DFT (r2SCAN) run on cubic V4AlSe8 in #216, neutral interstitial Al (Al_{i}), 26 atoms/cell (remark: doubtful) finished: highest spin moment of any atom = 2.284 Bohr magnetons
hybrid DFT (HSE06) run on tetragonal YCuBi2 in #129, (100) face, 4.5 Å slab finished: theoretical E_gap = 0.28 eV
DD-r2SCANH run on rhombohedral CdSiO3 (cadmium metasilicate) in #148 finished: theoretical E_gap = 5.18 eV; vs experiment: CdSiO3 (P21/c): band gap = 5.1 eV (powder, 10 K, synchrotron UV-VUV luminescence excitation edge)
r2SCAN+rVV10 run on 15R-carborundum, Cr incorporated on the Si sublattice (Cr_{Si}) (site 5 of 5), 1 in every 35 substituted finished: total spin magnetic moment of the cell = 2 Bohr magnetons, highest spin moment of any atom = 1.820 Bohr magnetons